* PdNiSi4 in P4/mmm: GGA-PBE (remark: without LO-TO splitting) top zone-centre optical mode 345 1/cm
* LiGaGe in F-43m: PET-OMAD-S (machine-learned potential) (remark: without LO-TO splitting) top zone-centre optical mode 312 1/cm
* Ta3HfC4 in No. 123: r²SCAN (remark: without LO-TO splitting) top zone-centre optical mode 637 1/cm
* MgSiO3 in No. 167: GGA-PBEsol (remark: without LO-TO splitting) top zone-centre optical mode 1043 1/cm; vs experimental value: MgSiO3 (R-3): highest zone-centre phonon = 802 cm⁻¹ (powder, 293 K, Raman spectroscopy)
* fluorite-type CoSi2 in Fm-3m: vdW-DF-cx (remark: without LO-TO splitting) top zone-centre optical mode 352 1/cm
* SbAl3As4 in P-43m: GGA-PBEsol (remark: without LO-TO splitting) top zone-centre optical mode 331 1/cm
* PtAg2Cl6 in No. 225: PET-OMat-S (machine-learned potential) (remark: without LO-TO splitting) top zone-centre optical mode 353 1/cm
* MoNb in No. 221: GGA-PBEsol (remark: without LO-TO splitting) top zone-centre optical mode 257 1/cm
* Sb2AlP3 in No. 119: PET-OMat-S (machine-learned potential) (remark: without LO-TO splitting) top zone-centre optical mode 406 1/cm
* ScAgSe2 in P-3m1, +1.5% biaxial strain in the (0001) plane: GGA-PBEsol (remark: without LO-TO splitting) top zone-centre optical mode 253 1/cm
* Al4PAsSb2 in I-42m: PET-OMat-S+D3(BJ) (machine-learned potential) (remark: without LO-TO splitting) top zone-centre optical mode 387 1/cm
* IrRu in No. 123, on the lattice of NbIr: DFT-LDA (remark: without LO-TO splitting) top zone-centre optical mode 104 1/cm
* LiF in Fm-3m: GGA-PBE (remark: without LO-TO splitting) top zone-centre optical mode 280 1/cm; vs experimental value: highest zone-centre phonon = 305.2 cm⁻¹
* NaPCO in R3m: SevenNet-0 (machine-learned potential) (remark: without LO-TO splitting) top zone-centre optical mode 1851 1/cm
* ordered In0.75Al0.25As in No. 115: PET-OMAD-S (machine-learned potential) (remark: without LO-TO splitting) top zone-centre optical mode 337 1/cm
* AgLiGe in No. 194: GGA-PBEsol (remark: without LO-TO splitting) top zone-centre optical mode 360 1/cm
* V2C in No. 164: GGA-PBEsol (remark: without LO-TO splitting) top zone-centre optical mode 704 1/cm
* ordered Sc0.5Al0.5N in No. 129: GGA-PBEsol (remark: without LO-TO splitting) top zone-centre optical mode 773 1/cm
* HgSr2N2 in No. 139: GGA-PBEsol (remark: without LO-TO splitting) top zone-centre optical mode 607 1/cm
* ordered Zr0.5Hf0.5O2 in No. 88: GGA-PBEsol (remark: without LO-TO splitting) top zone-centre optical mode 699 1/cm
* antiperovskite Ca3NSb: PET-OMAD-S (machine-learned potential) (remark: without LO-TO splitting) top zone-centre optical mode 325 1/cm
* Si3NbN4 in No. 221: GGA-PBEsol (remark: without LO-TO splitting) top zone-centre optical mode 541 1/cm
* Li2NaSb in No. 225, at 7.5 GPa: GGA-PBEsol (remark: without LO-TO splitting) top zone-centre optical mode 372 1/cm
* RhS2 in No. 136: GGA-PBE (remark: without LO-TO splitting) top zone-centre optical mode 418 1/cm
* ZrO2 in No. 137, +2% uniaxial strain along [110]: GGA-PBEsol (remark: without LO-TO splitting) top zone-centre optical mode 636 1/cm; vs experimental value: unstrained ZrO2 (tetragonal, P42/nmc): highest zone-centre phonon = 648 cm⁻¹ (powder, Raman spectroscopy)
* ordered Cd0.5Zn0.5Se in No. 115: GGA-PBEsol (remark: without LO-TO splitting) top zone-centre optical mode 203 1/cm
* CaNi2Ge2 in I4/mmm: GGA-PBEsol (remark: without LO-TO splitting) top zone-centre optical mode 263 1/cm
* beta-cristobalite SiO2 in No. 122: GGA-PBEsol (remark: without LO-TO splitting) top zone-centre optical mode 1110 1/cm; vs experimental value: SiO2 (P42/mnm): highest zone-centre phonon = 966.2 cm⁻¹ (Raman)
* beta-Sn in I41/amd: GGA-PBEsol (remark: without LO-TO splitting) top zone-centre optical mode 132 1/cm; vs experimental value: highest zone-centre phonon = 125.1 cm⁻¹ (beta-Sn, body-centred tetragonal, 300 K, Raman scattering)
* Al2N in No. 141: PET-OMat-S (machine-learned potential) (remark: without LO-TO splitting) top zone-centre optical mode 692 1/cm
* rock-salt CaS in No. 225: GGA-PBEsol (remark: without LO-TO splitting) top zone-centre optical mode 230 1/cm; vs experimental value: highest zone-centre phonon = 229 cm⁻¹ (single crystal, infrared reflection)
* CdCl2 in No. 166, at 3 GPa: PBE+D3(BJ) (remark: without LO-TO splitting) top zone-centre optical mode 250 1/cm